Calculations on NbW3Mo2 (P4/mmm, No. 123) with PET-OMat-S (machine-learned potential) yield a volume per atom of 16.3 Å³/atom.
With LDA, we obtain for a sheet of CdAt2 (R-3m, No. 166) (1 layer) a ΔH_f of -0.56 eV atom⁻¹.
Calculations on SrGeOSe2 (P2_12_12_1, No. 19) with HSE06 yield a calculated energy gap of 3.50 eV. Experimentally, it has a band gap of 3.16 eV (UV-vis diffuse reflectance).
With GGA-PBEsol, we obtain for the point defect Cd_Ga (site 2 of 4) in In4Ga4N7As (Pm, No. 6) (12.5% Cd) a density of states N(E) averaged over approximately E_F ± 0.4 eV of 0.045 states/eV per atom.
Calculations on a neutral Se vacancy (site 2 of 3) in Zn7Se6Te (Imm2) (28-atom cell) with HISS+SOC yield a calculated largest energy gap near the Fermi level of 1.918 eV and a calculated E_gap (HOMO-LUMO) of 1.918 eV.
Calculations on the NbPd(110) surface (P4/mmm, No. 123) (9.8 Å film) with GGA-PBEsol yield an E_surf of 2.44 J m-2.
With r²SCAN, we obtain for D019 Ni3Al (remark: doubtful: it includes the strain energy of another functional's geometry) a ΔH_f of -0.42 eV atom⁻¹. In experiments on Ni3Al (L1_2, Pm-3m), the formation enthalpy is -37.5 kcal/mol.
With LDA, we obtain for the neutral point defect H_i in WMo3Se7Te (Pm, No. 6) (24-atom cell, from the pure elements) (remark: doubtful: it includes the strain energy of another functional's geometry) an E_form of 0.64 eV.
With r²SCAN, we obtain for CuAgZnSiS4 (Pc, No. 7) a volume per atom of 19.3 Å³/atom.
Calculations on hexagonal ZnTiO3 with HSE06 yield a calculated largest energy gap near the Fermi level of 4.862 eV and a calculated E_gap (HOMO-LUMO) of 4.862 eV. In experiments on it, the band gap is 3.1 eV.
With LDA, we obtain for the neutral point defect Ag_Ir (14-fold site) in Sc4Ir3Ag (R-3m, No. 166) (32-atom cell, from the pure elements) (remark: doubtful: it includes the strain energy of another functional's geometry) an E_form of 1.17 eV.
With GGA-PBEsol, we obtain for the (010) surface of TaWMo2 (Immm) (11.2 Å film) an E_surf of 3.21 J m-2.
With PET-OMat-S (machine-learned potential), we obtain for the (100) surface of MgMnCu2S4 (I-42m) (13.3 Å film) an E_surf of 0.65 J m-2.
With r²SCAN, we obtain for FePd2Mn3Ni9 (Imm2, No. 44) a net magnetization of 1.41 Bohr magnetons per atom.
Calculations on the SrPt2Si(11-20) surface (P6_222, No. 180) (4.1 Å film) with GGA-PBEsol yield a vacuum work function of 3.08 eV.
With r²SCAN, we obtain for the Pt7Ga2Sn(100) surface (I4/mmm, No. 139) (8.1 Å film) a density of states N(E) averaged over approximately E_F ± 0.2 eV of 0.472 states/eV per atom.